r2SCAN run on MgRh2Al (space group P4/mmm) finished: density = 7.672 g/cm³, mean distance to the nearest neighbour = 2.597 Å, lattice constant a = 3.009 Å, lattice constant c = 6.144 Å, mean distance from the Rh site to its 13 nearest neighbours = 2.763 Å
r2SCAN run on ordered CdSe0.5S0.5 (space group P-4m2, tetragonal), 2 + 2 superlattice finished: density = 5.151 g/cm³, mean distance to the nearest neighbour = 2.590 Å, lattice constant a = 4.251 Å, lattice constant c = 11.98 Å, mean distance from S to its 4 nearest neighbours = 2.557 Å, mean distance from Se to its 4 nearest neighbours = 2.645 Å
r2SCAN run on Pd3RuSi8 (palladium ruthenium silicide) (space group Pm-3m, cubic) finished: density = 5.759 g/cm³, mean distance to the nearest neighbour = 2.447 Å, lattice constant a = 5.708 Å, mean distance from the Ru site to its 8 nearest neighbours = 2.435 Å
r2SCAN run on HfIn3N4 (space group Pm-3m), -0.8% biaxial strain in the (110) plane finished: density = 9.490 g/cm³, mean distance to the nearest neighbour = 2.318 Å, shortest distance from In to its first shell of neighbours = 2.318 Å, longest distance from In to its first shell of neighbours = 2.337 Å, strain normal to the (110) plane = 0.809 %
r2SCAN run on Ag2Sb (space group Fm-3m) finished: density = 8.030 g/cm³, mean distance to the nearest neighbour = 2.830 Å, lattice constant a = 6.536 Å, mean distance from the Ag site to its 4 nearest neighbours = 2.830 Å
r2SCAN run on zinc blende ZnO, +1.5% uniaxial strain along [001] finished: density = 5.678 g/cm³, mean distance to the nearest neighbour = 1.977 Å, shortest distance from O to its first shell of neighbours = 1.977 Å, longest distance from O to its first shell of neighbours = 1.977 Å, mean transverse strain = -0.671 % [lab value: unstrained ZnO (zincite, P63mc): density = 5.606 g/cm³]
HSE06 run on As2 Ge1 K2 (space group Ibam, orthorhombic) finished: density = 3.200 g/cm³, mean distance to the nearest neighbour = 2.843 Å, lattice constant a = 7.064 Å, lattice constant b = 13.40 Å, lattice constant c = 6.595 Å, mean distance from Ge to its 4 nearest neighbours = 2.459 Å [lab value: a = 7.028, b = 13.292, c = 6.548 Å (diffraction, on the paper's own axes)]
PBEsol run on Na3EuBi2S6 (sodium europium bismuth sulfide) (space group C2/m, monoclinic) finished: density = 4.927 g/cm³, mean distance to the nearest neighbour = 2.825 Å, lattice constant a = 6.969 Å, lattice constant b = 12.07 Å, lattice constant c = 7.052 Å, β of the conventional cell = 109.2 °
r2SCAN run on Hf6Ag5Au (space group Cmm2) finished: density = 12.96 g/cm³, mean distance to the nearest neighbour = 2.860 Å, lattice constant a = 4.853 Å, lattice constant b = 14.56 Å, lattice constant c = 6.554 Å, mean distance from the Au site to its 14 nearest neighbours = 3.095 Å
r2SCAN run on Au2 Cl2 Cs1 I1 (space group P21/m, monoclinic) finished: density = 6.288 g/cm³, mean distance to the nearest neighbour = 2.789 Å, lattice constant a = 7.693 Å, lattice constant b = 5.633 Å, lattice constant c = 9.346 Å, β of the conventional cell = 109.1 °
HSE06 run on double perovskite Cs2NaScBr6 (space group Fm-3m, cubic) finished: density = 3.857 g/cm³, mean distance to the nearest neighbour = 2.942 Å, lattice constant a = 11.19 Å, mean distance from the Sc site to its 6 nearest neighbours = 2.652 Å [lab value: a = 11.07 Å (elpasolite (cubic K2NaAlF6 type), powder X-ray diffraction)]
r2SCAN run on ZrCoAl5 (space group P4/mmm) finished: density = 4.241 g/cm³, mean distance to the nearest neighbour = 2.552 Å, lattice constant a = 4.089 Å, lattice constant c = 6.675 Å, mean distance from the Zr site to its 12 nearest neighbours = 2.893 Å